TbPdSb2 (#129) was studied in r2SCAN meta-GGA (remark: 4f moments left out), where its magnetic moment equals 0.0 μ_B/atom.
RbHfF5 (#64) was studied in r2SCAN meta-GGA, where its magnetic moment equals 0.0 μ_B/atom.
Within r2SCAN meta-GGA, Lu8NiGe3O20 (#1) is found to have a magnetic moment of 0.0 μ_B/atom.
TiAsTe (#71) was studied in r2SCAN+rVV10, where its magnetic moment equals 0.0 μ_B/atom.
Ga7Ru(BF4)8 (#1) was studied in r2SCAN meta-GGA (remark: the magnetic order is undecided), where its magnetic moment equals 0.1 μ_B/atom.
Within PBE0, Sr3YMg8(PO4)8 (#143) (remark: the magnetic order is undecided) is found to have a magnetic moment of 0.0 μ_B/atom.
Fe4Pt (#87) was studied in r2SCAN meta-GGA, where its magnetic moment equals 2.4 μ_B/atom.
Within r2SCAN meta-GGA, NaCaRhH6 (#216) is found to have a magnetic moment of 0.0 μ_B/atom.
Within r2SCAN meta-GGA, Y5Tl3 (#193) is found to have a magnetic moment of 0.0 μ_B/atom.
BaLu2O4 (#63) was studied in r2SCAN meta-GGA, where its magnetic moment equals 0.0 μ_B/atom.
Within r2SCAN+D4, niobium diselenide (#187) (remark: the magnetic order is undecided) is found to have a magnetic moment of 0.3 μ_B/atom.
La4Ti3O12 (#148) was studied in GGA-PBEsol, where its magnetic moment equals 0.0 μ_B/atom.
Ba2NdBiO6 (#12) was studied in r2SCAN meta-GGA (remark: 4f moments left out), where its magnetic moment equals 0.0 μ_B/atom.
Within r2SCAN meta-GGA, Cd7Ga (#187) is found to have a magnetic moment of 0.0 μ_B/atom.
Within r2SCAN meta-GGA, C14 Laves phase ZrFe2 is found to have a magnetic moment of 1.2 μ_B/atom. When ZrFe2 (Fd-3m) is measured, the net moment is 1.05 μB/atom (at 4.2 K).
paracostibite cobalt antimony sulfide was studied in r2SCAN+rVV10, where its magnetic moment equals 0.0 μ_B/atom.
Within r2SCAN meta-GGA, NiIr2 (#139) is found to have a magnetic moment of 0.0 μ_B/atom.
BeHf6N4 (#12) was studied in r2SCAN meta-GGA, where its magnetic moment equals 0.0 μ_B/atom.
Na2Zn2Mo2O9 (#165) was studied in HSE06 hybrid DFT, where its magnetic moment equals 0.0 μ_B/atom.
Y4Zr3O12 (#1) was studied in HSE06 hybrid DFT, where its magnetic moment equals 0.0 μ_B/atom.
TiSn7O16 (#71) was studied in HSE06 hybrid DFT, where its magnetic moment equals 0.0 μ_B/atom.
Within optB86b-vdW, KTlO (C2/m) is found to have a magnetic moment of 0.0 μ_B/atom.
Within r2SCAN meta-GGA, Ti2WIn (#225) is found to have a magnetic moment of 0.0 μ_B/atom.
Within r2SCAN+U, Cu8CoMn7O16 (P-1) (remark: the magnetic order is undecided) is found to have a magnetic moment of 0.9 μ_B/atom.
Within r2SCAN+rVV10, KC3O4N3 (C2/m) is found to have a magnetic moment of 0.0 μ_B/atom.
Within r2SCAN meta-GGA, CrVO4-type thallium(III) phosphate is found to have a magnetic moment of 0.0 μ_B/atom.
Within r2SCAN meta-GGA, Co6GeB2 (#71) is found to have a magnetic moment of 0.8 μ_B/atom.
YSGG (#230) was studied in r2SCAN meta-GGA, where its magnetic moment equals 0.0 μ_B/atom.
Within r2SCAN meta-GGA, Sc4FeGa12 (#229) is found to have a magnetic moment of 0.1 μ_B/atom.
Within r2SCAN+rVV10, CsTaS3 (#186) is found to have a magnetic moment of 0.0 μ_B/atom.
Zn16SnGe8Si7N32 (#1) was studied in r2SCANh, where its magnetic moment equals 0.0 μ_B/atom.
Zr48Si15Bi (#1) was studied in r2SCAN meta-GGA, where its magnetic moment equals 0.0 μ_B/atom.